DFT results

| Crystal | Space group | Case | Functional | Remark | Result | measured |
|---|---|---|---|---|---|---|
| CuPt-type InGaP2 | - | (0001) in-plane biaxial strain of +1.5% | GFN1-xTB (tight binding) | - | mean atomic volume 24.6 Å3/atom | - |
| Zr2W3Ti3Si8 | Pmm2 | - | PBE | - | mean atomic volume 15.8 Å3/atom | - |
| PdAu | R-3m | (0001) in-plane biaxial strain of -0.5% | PBEsol | - | lattice constant a 2.803 Å; unit cell dimension c 13.79 Å; density ρ 16.10 g/cc; average nearest-neighbour interatomic distance 2.803 Å; min. Au–1NN distance 2.803 Å; longest Au bond length in the first coordination shell 2.812 Å | - |
| SnZn3O4 | P3m1 | P = 4 GPa | PET-OMat-S (machine-learned potential) | - | mean atomic volume 13.4 Å3/atom | - |
| 14H-silicon carbide | - | (10-10) in-plane biaxial strain of +3% | PBEsol | - | unit cell dimension c 36.37 Å; density ρ 3.050 g/cc; average nearest-neighbour interatomic distance 1.898 Å; min. Si–1NN distance 1.898 Å; longest Si bond length in the first coordination shell 1.946 Å; strain perpendicular to the (10-10) plane -0.986 % | unstrained SiC (6H, P63mc): density = 3.21 g/cm³; unstrained SiC (P3m1): a = 3.08, c = 35.277 Å (diffraction) |
| Nb2AsP | Pc | +1.5% uniaxial deformation along [010] | CHGNet 0.3.0+D3(BJ) (machine-learned potential) | - | energy relative to the unstrained structure 1.666 meV/atom; uniaxial tensile stress (negative in compression) 2.098 GPa | - |
| MgCd2CoO4 | Cm | -4.5% uniaxial deformation along [001] | r2SCAN | - | calculated band-gap energy 0.00 eV | - |
| YScInN3 | P3m1 | - | GW (G0W0 from PBE) | - | calculated direct band gap 2.861 eV | - |
| CSi3 | Pmma | - | r2SCAN | - | density of states within about 0.2 eV of the Fermi energy 0.071 states/eV per atom | - |
| WAl2 | Cmmm | lattice parameters set to TiAl2 values | EAM (force field) | - | compression modulus 75 GPa | WAl2 (P6422): bulk modulus = 168 GPa (powder X-ray diffraction in a diamond-anvil cell to 31.5 GPa) |
| kesterite-type CZTS | - | +4.5% uniaxial deformation along [100] | PBE | doubtful: the gap is so narrow that the bands may be crossed or inverted | calculated band-gap energy 0.03 eV | - |
| CaCo3Ir4O12 | Im-3 | - | PBE+U | - | net magnetization 0.25 μB/atom | - |
| cesium strontium chloride (CsSrCl3) | Cm | - | GW (G0W0 from PBE) | - | calculated direct band gap 7.770 eV | - |
| AlGaO3 | Cm | - | LDA | - | mean atomic volume 9.8 Å3/atom | - |
| InGaAs2 | Cm | Cm ordering, 39% unlike pairs | PBEsol | - | mean atomic volume 25.4 Å3/atom | - |
| rutile germania | - | - | PBEsol | - | calculated band-gap energy 1.58 eV | optical gap = 5.35 eV (rutile, direct-allowed transition) |
| Cd5S4Se | R3m | (10-10) in-plane biaxial strain of +1.6% | PBE+D3 | - | calculated band-gap energy 0.62 eV | - |
| Mg4CuGaO6 | P2/m | - | PBEsol | without LO-TO splitting | highest-frequency Γ mode without LO–TO splitting 630 1/cm | - |
| HgZn2S3 | P3m1 | (0001) in-plane biaxial strain of +0.5% | Stillinger-Weber (force field) | - | mean atomic volume 21.6 Å3/atom | - |
| Ni2CuZn3 | P4/mmm | (110) in-plane biaxial strain of +2% | r2SCAN | - | density of states within about 0.2 eV of the Fermi energy 0.335 states/eV per atom | - |
| PbFe2TiO6 | R3 | -0.5% biaxial strain in the (0001) plane | PBEsol | - | strain perpendicular to the (0001) plane 0.506 % | - |
| La2NiAlO6 | P4/mmm | - | PBE | doubtful | largest on-site spin moment 0.196 μB | - |
| Sc3Al2N5 | R-3m | (0001) in-plane biaxial strain of +0.8% | PBE | - | lattice constant a 3.111 Å; unit cell dimension c 37.38 Å; density ρ 4.116 g/cc; average nearest-neighbour interatomic distance 2.166 Å; min. Al–1NN distance 2.123 Å; longest Al bond length in the first coordination shell 2.125 Å | - |
| MgCuSnGeO6 | R3 | - | TPSS | - | density of states within about 0.2 eV of the Fermi energy 0.409 states/eV per atom; spin polarization ratio near the Fermi energy -100 %; largest on-site spin moment 0.646 μB | - |
| WTiSeTe3 | P3m1 | P = 3 GPa | LDA | - | calculated band-gap energy 0.00 eV | - |
| potassium hexaiodotellurate (K2TeI6) | Fm-3m | - | PBEsol | - | formation energy -0.95 eV atom⁻¹ | - |
| HfSiO4 | Cmmm | - | GW (G0W0 from PBE) | - | calculated band-gap energy 3.67 eV | HfSiO4 (amorphous): band gap = 6.0 eV |
| Ba3HfSn2O9 | P4/mmm | -1% uniaxial deformation along [110] | PBEsol | - | effective mass of electrons 0.25 mₑ | - |
| orthorhombic iron(II) disulfide | - | - | LDA | - | longest Fe bond length in the first coordination shell 2.198 Å | - |
| Ga4AlBi5 | I-4 | - | PET-MAD-S 1.6 (machine-learned potential) | - | G_Hill 23.68 GPa; Young's modulus (Voigt–Reuss–Hill average) 59.68 GPa; elastic tensor component C11 68.39 GPa; elastic tensor component C12 25.53 GPa; elastic tensor component C13 30.86 GPa; elastic tensor component C33 62.13 GPa | - |
| lanthanum tantalate (LaTaO4) | Cmc21 | (001) in-plane biaxial strain of +1% | LDA | - | longest La bond length in the first coordination shell 2.926 Å | - |
| rock-salt magnesium sulfide | - | (111) in-plane biaxial strain of +2.25% | HSE06@PBE | - | calculated band-gap energy 3.60 eV | - |